- L10 FePt (P4/mmm): revTPSS net magnetic moment 1.64 μB per atom [expt.: net moment 1.7 μB/atom]
- As₂CCa₃V (No. 187): GGA-PBE net magnetic moment 0.33 μB per atom